DFT results

tetragonal Li3TiAg4 in P4/nmm
functional: DFT-r2SCAN
cell volume per atom: 16.5 A^3/atom

2H beta-copper(I) thiocyanate
functional: r2SCAN+D4
magnetic moment: 0.00 μB per atom

tetragonal MgBe4S5 in I-4
functional: DFT-r2SCAN
magnetic moment: 0.00 μB per atom

vacancy-ordered double perovskite rubidium hexachlorostannate
functional: DD-RSH-CAM with spin-orbit coupling
computed band gap: 6.04 eV
measured: optical gap 4.42 eV (powder, diffuse reflectance)

tetragonal Na2MgSb2 in P4/mbm
functional: DFT-r2SCAN
ΔE_f: -0.46 eV per atom

orthorhombic Ti2Co2Si in Immm
functional: DFT-r2SCAN
magnetic moment: 0.00 μB per atom

monoclinic lanthanum metaborate (LaB3O6) in Cc, NM calculation
functional: DFT-PBE
computed band gap: 4.33 eV

cubic copper(I) bromide (CuBr) in Pm-3m
functional: r2SCAN+D4
crystal density: 6.34 g cm⁻³
energy relative to the most stable decomposition products: 543 meV atom⁻¹
measured: CuBr (γ, F-43m): density 5.137 g/cm³ (289 K, pycnometry)